1. Cs3As5O9 (P31m): DFT (PBEsol) theoretical band gap 3.1 eV
2. Bi2ScAlO6 (P4/mmm): DFT (PBEsol) theoretical band gap 0.8 eV
3. Cd2STe (P3m1), +3% biaxial strain in the (0001) plane, other dimensions held: DFT-LDA theoretical band gap 0.0 eV
4. ScBa2TaO6 (P4/mmm), P4/mmm order with 67% unlike pairs: DFT (PBE) theoretical band gap 2.9 eV; vs experiment: ScBa2TaO6 (Fm-3m): band gap 4.66 eV (powder, diffuse reflectance)
5. RbLuPI (R3m), under 4 GPa: HSE06@PBE theoretical band gap 2.7 eV
6. cubic indium phosphide (F-43m), -1.5% [110] uniaxial strain, lateral dimensions fixed: PBE0 theoretical band gap 2.0 eV; vs experiment: unstrained InP (F-43m): band gap 1.41 eV
7. Zn6S2SeTe3 (Cm): PBE0@PBE theoretical band gap 2.8 eV
8. FeNiO2 (P4/mmm), (001) plane strained biaxially by -1.5%: r2SCAN+rVV10 theoretical band gap 0.0 eV
9. Ba2TiSnO6 (P4mm), (001) plane strained biaxially by +2%: DFT (PBEsol) theoretical band gap 1.9 eV
10. Cs3Bi2 (C2/c), -1% uniaxial strain along [100]: revPBE theoretical band gap 0.0 eV
11. GaAlSe3 (Cm): AM05 theoretical band gap 0.7 eV
12. HfZrTiN3 (P3m1), (0001) plane strained biaxially by -1.6%: DFT (PBEsol) theoretical band gap 0.0 eV
13. CsInS3 (P2_1/c): HSE06@PBE theoretical band gap 3.1 eV
14. Sc2InGaS6 (Cm): DFT-LDA theoretical band gap 1.2 eV
15. AgBiO2 (P6_3/mmc): DFT (PBE) theoretical band gap 0.7 eV
16. SnGe2SiO8 (C2/m), (001) plane strained biaxially by -1%: HSE06@PBE theoretical band gap 4.0 eV